We ran r²SCAN+rVV10 on C₄H₁₂Cl₉NW₃ (space group P3̄m1) and found that its field gradient Vzz (N) is 0.042 ×10²¹ V/m², its field gradient's asymmetry (N) is 0.00, its quadrupole coupling size (N) is 0.021 MHz, its highest NQR line (N) is 0.016 MHz, its field gradient Vzz (W) is -8.82 ×10²¹ V/m² and its field gradient's asymmetry (W) is 0.11.

When Mg2 S8 Ti3 V1 (space group Cm) is calculated with DFT (r2SCAN), the states at the Fermi level is 0.19 per eV per atom.

We ran r²SCAN+rVV10 on Bi1 Ca4 S1 Sb1 (space group Cmcm) and found that its electron mass (along c) is 0.28 m_e, its electron mass (along a) is 0.28 m_e and its electron mass (along b) is 1.1 m_e.

When Bi2 S3 Sn2 Te2 (space group P3̄m1) is calculated with r²SCAN+rVV10, the bulk over shear modulus is 1.70, the longitudinal sound speed is 3.18 km/s, the transverse sound speed is 1.83 km/s, the mean sound speed is 2.03 km/s, the Debye temperature is 198 K and the minimum lattice thermal conductivity is 0.41 W/(m K).

When Ac1 Pb2 S6 U1 (space group R3) is calculated with r²SCAN+rVV10, the mean Bader basin volume (Pb) is 25.9 Å³, the mean Bader basin volume (Ac) is 25.5 Å³, the mean Bader basin volume (U) is 18.8 Å³ and the mean Bader basin volume (S) is 31.8 Å³.

We ran r²SCAN + SOC on Cr1 O6 W1 Y1 (space group P3̄1c) and found that its orbital moments (spins along c, Cr) is -0.026 μB, its orbital moments (spins along c, W) is -0.006 μB, its orbital moments (spins along [1 −1 0], Cr) is -0.025 μB and its orbital moments (spins along [1 −1 0], W) is -0.006 μB.

When Na3 Np1 S4 (space group P2/c) is calculated with DFT (r2SCAN), the electron density of states mass is 6.2 m_e, the effective density of conduction states at 300 K is 3.8e+20 per cm³, the distance to the next conduction band of its spin is 0.04 eV, the hole mass is 4.9 m_e, the hole density of states mass is 6.2 m_e and the effective density of valence states at 300 K is 3.9e+20 per cm³.

When Ag1 S2 Sm1 (space group P4₃2₁2) is calculated with DFT (r2SCAN), the bulk modulus is 52 GPa.

We ran r²SCAN+rVV10 on Ba1 S3 Te1 (space group Pna2₁) and found that its elastic constant (C11) is 42.5 GPa, its elastic constant (C12) is 24.2 GPa, its elastic constant (C13) is 16.4 GPa, its elastic constant (C22) is 35.9 GPa, its elastic constant (C23) is 21.3 GPa and its elastic constant (C33) is 68.6 GPa.

When Mg2Zn4Ga3 (space group P-1) is calculated with DFT (r2SCAN), the width of hyperbolic range is 0.00 eV and the mean interband ε2 from 800 to 2500 nm is 59.

When Mg2 Sc3 (space group P4/mmm) is calculated with DFT (r2SCAN), the nearest neighbours (Sc–Mg) is 3.11 Å and the nearest neighbours (Sc–Sc) is 3.21 Å.

When Mg1 Sr2 Zn2 (space group P4/mbm) is calculated with DFT (r2SCAN), the permittivity at 633 nm (ε1) is -9.1 and the permittivity at 633 nm (ε2) is 6.2.

When Ba1 Cd1 O12 P4 (space group P2₁/c) is calculated with r²SCAN shifted to the HSE06 gap, the onset of direct absorption at 1 per μm is 7.00 eV, the calculated onset above band gap is 0.39 eV, the onset of direct absorption at 10 per μm is 7.82 eV, the direct absorption at 589 nm is 0.00 per μm and the efficiency of an ideal solar cell 0.5 μm thick by direct absorption is 0.0 %.

We ran DFT (r2SCAN) on Fe1 Mn1 Sb1 (space group F4̄3m) and found that its interband ε2 (3 eV) is 11 and its interband ε2 (5 eV) is 13.

We ran DFT (r2SCAN) on Sc3 Sn2 Zr1 (space group Cmmm) and found that its electrons per atom (filled shells, Sn 5p) is 3.3 and its band centre from the Fermi level (filled shells, Sn 5p) is -2.46 eV.

When Au1 La1 Sn1 Sr1 (space group F4̄3m) is calculated with DFT (r2SCAN), the nearest neighbours (La–Au) is 3.39 Å, the nearest neighbours (Sr–Au) is 3.39 Å and the nearest neighbours (Sr–Sn) is 3.39 Å.

We ran r²SCAN+rVV10 on Ba4 Br4 Si1 (space group C2/m) and found that its mean Bader basin volume (Ba) is 30.5 Å³, its mean Bader basin volume (Si) is 52.4 Å³ and its mean Bader basin volume (Br) is 40.5 Å³.

When Cl6 Cs2 Ni1 Pb1 (space group Fm3̄m) is calculated with r²SCAN+U+rVV10, the sizes of spin moments (with spin-orbit coupling, Ni) is 1.66 μB.

We ran DFT (r2SCAN) on Y3Pt2In3 (space group P-62m) (remark: metallic, and in good metals electrons carry most of the heat) and found that its bulk over shear modulus is 2.31, its longitudinal sound speed is 3.95 km/s, its transverse sound speed is 2.07 km/s, its mean sound speed is 2.31 km/s, its Debye temperature is 241 K and its minimum lattice thermal conductivity is 0.55 W/(m K).

When Cr2 W3 (space group P4/mmm) is calculated with DFT (r2SCAN), the electrons per atom (filled shells, W 5d) is 4.9, the band centre from the Fermi level (filled shells, W 5d) is -3.11 eV, the electrons per atom (filled shells, Cr 3d) is 5.2 and the band centre from the Fermi level (filled shells, Cr 3d) is -2.30 eV.

We ran r²SCAN+U on Ba3 Cu2 F2 O4 (space group I4/mmm) and found that its net moment is 0.00 μB/atom.

When S3 Ta1 Tl1 (space group Pnma) is calculated with DFT (r2SCAN), the field gradient Vzz (Tl) is -5.64 ×10²¹ V/m², the field gradient's asymmetry (Tl) is 0.93, the field gradient Vzz (Ta) is -4.46 ×10²¹ V/m², the field gradient's asymmetry (Ta) is 0.11, the quadrupole coupling size (Ta) is 342 MHz and the highest NQR line (Ta) is 73.2 MHz.

When Au1 Nb6 Pd1 (space group Pm3̄) is calculated with DFT (r2SCAN), the states at Fermi level with spin-orbit coupling is 1.38 per eV per atom.

When Cd2 F9 K3 Zn1 (space group P3̄m1) is calculated with DFT (r2SCAN), the hole mass (in the ab plane) is 1.2 m_e and the hole mass (along c) is 1.2 m_e.

We ran r²SCAN+rVV10 on gallium monoselenide (space group C2/m) and found that its hole mass (at 5° from a) is 0.35 m_e, its hole mass (along b) is 1.6 m_e and its hole mass (at 5° from the normal to the ab plane) is 4.8 m_e. In experiments on GaSe (epsilon (AB stacking), P-6m2), the hole mass is 1.1 m_e (in the basal plane, 85 K, ARPES).

We ran DFT (r2SCAN) on Li3YbSb2 (space group P-3m1) and found that its mean Bader charge (Li) is 0.86 e, its mean Bader charge (Yb) is 1.50 e and its mean Bader charge (Sb) is -2.04 e.

We ran DFT (r2SCAN) on beta-iron tetraphosphide and found that its electron density of states mass is 1.5 m_e, its effective density of conduction states at 300 K is 4.6e+19 per cm³, its distance to the next conduction band is 0.01 eV, its hole mass is 0.98 m_e, its hole density of states mass is 2.9 m_e and its effective density of valence states at 300 K is 1.3e+20 per cm³.

We ran DFT (r2SCAN) on plutonium beryllide (space group Fm3̄c) and found that its states at the Fermi level is 0.22 per eV per atom.

When Ba3Au4Zn7 (space group C2/m) is calculated with DFT (r2SCAN), the bulk modulus is 45 GPa.

We ran DFT (r2SCAN) on Fe1 Mn2 S4 (space group Imma) and found that its magnetisation is 0.36 T and its spin polarisation at Fermi level is 100 %.

We ran r²SCAN+rVV10 on Br8 Pb2 Sn1 Sr1 (space group P2/m) and found that its mean electron mass is 0.69 m_e.

When Ce2 Ni3 Os1 (space group R3̄m) is calculated with DFT (r2SCAN), the resistivity times mean free path along worst axis is 12.8 ×10⁻¹⁶ Ω m².